First-principles data

1. Pb3Be3S2Se4 (Cm): PBEsol V/N 24.3 Å³ per atom
2. tetragonal Ba2CoCuN (P4/mmm): MACE-MPA-0 (machine-learned potential) lowest optical phonon frequency at Γ (imaginary shown as negative) 42.53 cm-1
3. In2BN3 (P3m1): PET-OMat-S (machine-learned potential) ΔE_f 0.21 eV/atom
4. cubic La6In2C (Fm-3m): LDA calculated band gap 0.00 eV
5. Hf2OCl5 (I4/mmm), -1% biaxial strain in the (001) plane: PET-OMat-S (machine-learned potential) strain energy 2.391 meV per atom, ⟨σ_∥⟩ (tension positive) -1.453 GPa
6. orthorhombic Pb4SSeTe2 (Imm2): r²SCAN ΔE_f -0.55 eV/atom
7. cubic PdNi4Ag (F-43m): SevenNet-l3i5 (machine-learned potential) V/N 12.9 Å³ per atom
8. trigonal Pt2Ni3Pb4 (P3m1), -1.5% biaxial strain in the (0001) plane: HSE06 calculated band gap 0.00 eV
9. orthorhombic RuCo3Ni2 (Amm2): PET-OMat-S (machine-learned potential) V/N 11.3 Å³ per atom
10. RuPd4IrSi3 (Amm2): N12 calculated band gap 0.00 eV
11. trigonal CoCu5Al4 (P3m1): HSE06 (remark: doubtful: the run may have ended in a false, metastable or unconverged electronic or spin state) mean density of states in a window of roughly ±0.2 eV centred on E_F 0.283 states/eV per atom, spin polarisation in the vicinity of the Fermi level -14.51 %, maximum site-projected spin moment 2.237 μB
12. Ti3Si5C8 (P3m1), +1% biaxial strain in the (11-20) plane: PBEsol strain energy 2.601 meV per atom, ⟨σ_∥⟩ (tension positive) 4.063 GPa
13. tetragonal CoPtRh3Al3 (P4mm): LDA ΔE_f -0.69 eV/atom
14. monoclinic Hf2ZrTiO8 (C2/m), +1% biaxial strain in the (001) plane: PBEsol V/N 12.0 Å³ per atom
15. WCr2PtN (P4/mmm): r²SCAN speed of sound (shear waves, polycrystal) 3.159 km s⁻¹, Debye temperature from elastic wave velocities 450.1 K
16. hexagonal W2AlC (P63/mmc): PBEsol single-crystal elastic constant C33 373.3 GPa, single-crystal elastic constant C44 142.0 GPa, ν (Hill average) 0.290, longitudinal wave speed c_L in a polycrystal 5.308 km s⁻¹, speed of sound (shear waves, polycrystal) 2.885 km s⁻¹, Debye temperature from elastic wave velocities 406.9 K
17. orthorhombic TiNbAl6 (Cmme), at 4 GPa: r²SCAN a 5.357 Å, unit cell dimension b 8.485 Å, length of lattice vector c 10.71 Å, volumetric mass density 4.129 g/cc, mean nearest-neighbour (NN) spacing 2.667 Å, minimum distance from Al to its nearest neighbors 2.653 Å
18. cubic Hf4GaO8 (F-43m), -0.5% biaxial strain in the (001) plane: HSE03 V/N 15.1 Å³ per atom
19. 1T-PdSe2 (P-3m1): r²SCAN V/N 20.5 Å³ per atom [experiment: PdSe2 (Pbca): volume = 21.20 Å³/atom (diffraction)]
20. Sr2YO3 (P-3m1), P3m1 order with 17% unlike pairs: HSE06 (remark: doubtful: it includes the strain energy of another functional's geometry) ΔE_f -2.76 eV/atom
21. tetragonal Cr3Hf4 (I4/mmm): PET-OMat-S (machine-learned potential) (remark: without LO-TO splitting) highest optical phonon frequency at Γ 254 cm-1
22. trigonal PbCdSnS3 (P3m1): HSE06 calculated minimum vertical band gap 0.855 eV
23. triclinic NbMoWPt2Si6 (P1), P1 order with 0% unlike pairs: HSE06 (remark: doubtful: the average over energy may be far from the value at the Fermi level itself, and can even change the other way) mean density of states in a window of roughly ±0.4 eV centred on E_F 0.358 states/eV per atom
24. monoclinic C8H8N2O2 (C2/c), at 3 GPa: SevenNet-0+D3(BJ) (machine-learned potential) V/N 7.8 Å³ per atom [experiment: C8H8N2O2 (C2/c) at ambient pressure: volume = 9.38 Å³/atom (133 K, diffraction)]
25. monoclinic AgGaSeSO8 (C2/m), C2/m order with 0% unlike pairs: AM05 (remark: doubtful: it includes the strain energy of another functional's geometry) energy relative to the ordered Cm structure 1.455 meV per atom
26. B5AlN4P2 (R3), +1% biaxial strain in the (0001) plane: LDA calculated band gap 2.30 eV
27. hexagonal MgSiB4 (P6/mmm): mBEEF V/N 8.9 Å³ per atom
28. triclinic C10H12N2O8S2 (P-1): HISS calculated minimum vertical band gap 5.510 eV
29. CdSnO3 (R-3c): SevenNet-0+D3(BJ) (machine-learned potential) ΔE_f -1.53 eV/atom
30. orthorhombic Ba2WO5 (Pnma), +1% biaxial strain in the (001) plane: PBEsol V/N 15.2 Å³ per atom
31. rhombohedral CdMgSeTe (R3m): PBEsol+D3(BJ) V/N 29.1 Å³ per atom
32. tetragonal Ba2SrTlO (P4/mmm): BLYP ΔE_f -1.31 eV/atom